crystal; symmetry; functional; volume per atom [A^3/atom]; observed
Cd2InBi5; Cm; r2SCAN+rVV10; 30.4; -
WMnP2; P63/mmc; r2SCAN; 14.0; -
RbScSe2; R-3m; r2SCAN+rVV10; 27.1; -
Pb15Tm8MgSb8O48; P1; r2SCANh; 13.9; -
SnHPO3; Cc; r2SCAN; 15.0; volume 14.62 Å³/atom (295 K, diffraction)
KPt3Si; P4mm; r2SCAN; 18.5; -
Sc2SnO5; C2/c; r2SCAN; 13.2; -
KIn2Bi3; P-421m; r2SCAN+rVV10; 33.1; -